Calculated properties

## CdGa2SiO6 (P-3m1)
rVV10 results
remark: without LO-TO splitting
highest optical phonon frequency at Γ: 780 cm^-1

## RbSbTe2 (R-3m)
DFT (r2SCAN) results
average volume per atom: 38 Å^3/atom

## Ti3Co2Cu (P-3m1)
PBEsol+DMFT results
calculated band gap Eg: 0.0 eV

## carborundum (Cmmm), at 3 GPa
PBEsol+D3(BJ) results
remark: doubtful: the k-mesh, or the interpolation on it, may be too coarse; without LO-TO splitting
highest optical phonon frequency at Γ: 1463 cm^-1
experiment: SiC (3C (zinc blende), F-43m) at ambient pressure: highest zone-centre phonon 797.5 cm⁻¹ (292 K, FTIR reflectance)

## NiPtF6 (R-3), -1.5% biaxial strain in the (10-10) plane
SevenNet-0 (machine-learned potential) results
average volume per atom: 13 Å^3/atom
experiment: unstrained NiPtF6 (R-3): volume 12.00 Å³/atom (diffraction)

## SnSi9 (R3m)
HSEsol results
remark: doubtful: the gap is so narrow that the bands may be inverted
electron band mass: 0.27 m_0

## B20 PtAl, -1.6% biaxial strain in the (111) plane
DFT (r2SCAN) results
D(E) averaged from about 0.2 eV below to about 0.2 eV above EF: 0.186 states/eV per atom
strain-induced change in total energy: 7.678 meV/atom
average in-plane stress (tensile positive): -5.407 GPa

## V3Mo2Ru (P4/mmm)
DFT (r2SCAN) results
D(E) averaged from about 0.2 eV below to about 0.2 eV above EF: 0.652 states/eV per atom
ħω_p (directional average): 6.159 eV
ħω_p,ab: 6.390 eV
Drude plasma energy ħω_p along the c axis: 5.670 eV
product of resistivity and electron mean free path, averaged over directions: 7.862 10⁻¹⁶ Ω m²
resistivity–mean free path product in the basal plane: 7.446 10⁻¹⁶ Ω m²